{"formula": "PtNiGeSi", "sg": "P4mm, no. 99", "case": "+3% (010) biaxial strain", "xc": "DFT (PBE)", "volume per atom [A^3/atom]": 14.4}
{"formula": "AlN", "sg": "P-6m2, no. 187", "case": "under an applied pressure of 3 GPa", "xc": "DFT (PBEsol)", "remark": "doubtful: it includes the strain energy of another functional's geometry", "enthalpy difference with respect to wurtzite [meV atom⁻¹]": 738.7}
{"formula": "SbFeO2F2", "sg": "C2/c, no. 15", "xc": "DFT (PBEsol)", "remark": "doubtful", "directionally averaged hole effective mass (harmonic mean) [m₀]": 1.008}
{"formula": "Cd3Zn3STe5", "sg": "Cm, no. 8", "case": "-1% (001) biaxial strain", "xc": "HSE06@PBE", "calculated lowest direct band-gap energy E_dir [eV]": 1.442}
{"formula": "NaSbTe2", "sg": "R-3m, no. 166", "xc": "PBE+D3(BJ)", "remark": "doubtful", "lowest ω_opt(Γ) (< 0 if imaginary) [cm⁻¹]": 85.90}
{"formula": "GaS", "case": "isolated sheet", "xc": "PBE+D3(BJ)", "calculated VBM–CBM gap [eV]": 2.56}
{"formula": "ordered Sn0.5Ge0.5S0.5Se1.5", "sg": "P3m1, no. 156", "case": "-1.6% (0001) biaxial strain", "xc": "r²SCAN+D3(BJ)", "strain perpendicular to the (0001) plane [%]": 1.209}
{"formula": "PbHg3SeTe3", "sg": "P4/mmm", "xc": "DFT (PBE)", "density of electronic states g(E) within roughly 0.2 eV on either side of the Fermi level [states/eV per atom]": 0.470}
{"formula": "alpha-cristobalite SiO2", "sg": "P4_12_12, no. 92", "case": "under an applied pressure of 6 GPa", "xc": "r²SCAN+rVV10", "directionally averaged hole effective mass (harmonic mean) [m₀]": 1.781}
{"formula": "TiSnWSe6", "sg": "Cm", "xc": "r²SCAN+rVV10", "calculated VBM–CBM gap [eV]": 0.00}
{"formula": "ordered Sc0.75Ga0.25N", "sg": "Cmmm, no. 65", "xc": "PET-OMat-S (machine-learned potential)", "bulk modulus K [GPa]": 191}
{"formula": "Au2PbPSb", "sg": "Amm2, no. 38", "xc": "SevenNet-l3i5 (machine-learned potential)", "remark": "without LO-TO splitting", "highest optical phonon frequency at Γ [cm⁻¹]": 357}
{"formula": "Sr2OBr2", "sg": "Cmmm", "xc": "SevenNet-0+D3(BJ) (machine-learned potential)", "volume per atom [A^3/atom]": 26.4}
{"formula": "BaPbHf2O6", "sg": "Pmm2", "xc": "revPBE", "remark": "doubtful: it includes the strain energy of another functional's geometry", "formation energy per atom [eV/atom]": -2.75}
{"formula": "LiLu4AlS8", "sg": "F-43m, no. 216", "case": "cell parameters taken from LiLu4AlSe8", "xc": "DFT (PBEsol)", "mean nearest-neighbour distance [Å]": 2.559, "average distance from the S site to its first coordination shell [Å]": 2.591}
{"formula": "K2AgAs", "sg": "P63/mmc", "xc": "PET-MAD-S 1.6 (machine-learned potential)", "formation energy per atom [eV/atom]": -0.37}
{"formula": "Ga2SeS", "sg": "P3m1", "case": "P3m1 order with 33% unlike pairs", "xc": "PBE+D4", "remark": "doubtful: it includes the strain energy of another functional's geometry", "total energy with respect to the P-6m2 configuration with 33% unlike-atom pairs [meV atom⁻¹]": 0.029}
{"formula": "ScGeBi3S7", "sg": "P3m1, no. 156", "xc": "HSE06 hybrid DFT", "calculated lowest direct band-gap energy E_dir [eV]": 1.420}
{"formula": "ordered InP0.5Sb0.5", "sg": "P-4m2, no. 115", "xc": "HSE06 hybrid DFT", "calculated VBM–CBM gap [eV]": 0.54}
{"formula": "ZrGe", "sg": "Cmcm", "xc": "DFT (PBEsol)", "density of electronic states g(E) within roughly 0.4 eV on either side of the Fermi level [states/eV per atom]": 0.422}
{"formula": "CrFeSTe", "sg": "P3m1, no. 156", "xc": "SevenNet-l3i5 (machine-learned potential)", "remark": "doubtful: it relaxed to a cell whose proportions differ from the given one's by over 8%", "bulk modulus K [GPa]": 52}
{"formula": "Ta2S5", "sg": "Cmmm, no. 65", "xc": "r2SCAN meta-GGA", "formation energy per atom [eV/atom]": -0.76}
{"formula": "Ge3Si3N8", "sg": "Imm2", "xc": "PBE0@PBE", "calculated VBM–CBM gap [eV]": 4.13}
{"formula": "TiNbRu2", "sg": "P4/mmm", "case": "+2% biaxial strain in the (001) plane", "xc": "DFT (PBEsol)", "lattice constant a [Å]": 4.462, "cell parameter along the c axis [Å]": 3.029, "theoretical density [g/cc]": 9.442, "mean nearest-neighbour distance [Å]": 2.696, "d_min(Ti–first shell) [Å]": 2.696, "maximum distance from Ti to its first-shell neighbors [Å]": 2.696}
{"formula": "w-BN", "sg": "P63mc", "case": "-1% biaxial strain in the (10-10) plane", "experiment": "BN (hexagonal (h-BN), P63/mmc): smallest direct gap = 6.4 eV (film, 300 K, photocurrent spectroscopy)", "xc": "GW (G0W0@PBE)", "calculated lowest direct band-gap energy E_dir [eV]": 10.32}
{"formula": "sillimanite (Al2SiO5)", "sg": "Pnma", "case": "-0.8% biaxial strain in the (100) plane", "xc": "r2SCAN meta-GGA", "directionally averaged hole effective mass (harmonic mean) [m₀]": 2.508, "elastic strain energy [meV atom⁻¹]": 1.531, "average in-plane stress (tensile positive) [GPa]": -2.742}
{"formula": "KBr", "sg": "F-43m, no. 216", "experiment": "KBr (NaCl structure, Fm-3m): band gap = 7.5 eV (approximate value)", "xc": "GW (G0W0@PBEsol)", "calculated VBM–CBM gap [eV]": 7.25}
{"formula": "PbSi3C2Ge2", "sg": "Amm2, no. 38", "xc": "DFT (PBEsol)", "volume per atom [A^3/atom]": 17.0}
{"formula": "Na3Sb", "sg": "Pmm2", "case": "+0.8% uniaxial strain along [010]", "experiment": "unstrained Na3Sb (P63/mmc): volume = 29.48 Å³/atom (diffraction)", "xc": "DFT (PBEsol)", "volume per atom [A^3/atom]": 27.9}
{"formula": "ordered Ti0.5Zr0.5O2", "sg": "Cmmm, no. 65", "xc": "SevenNet-0 (machine-learned potential)", "lowest ω_opt(Γ) (< 0 if imaginary) [cm⁻¹]": -158.7}
{"formula": "BaCaFeH6", "sg": "F-43m, no. 216", "xc": "r2SCAN meta-GGA", "calculated VBM–CBM gap [eV]": 1.76}
{"formula": "laffittite (AgHgAsS3)", "case": "+1% (001) biaxial strain", "xc": "mBJ", "directionally averaged hole effective mass (harmonic mean) [m₀]": 1.398}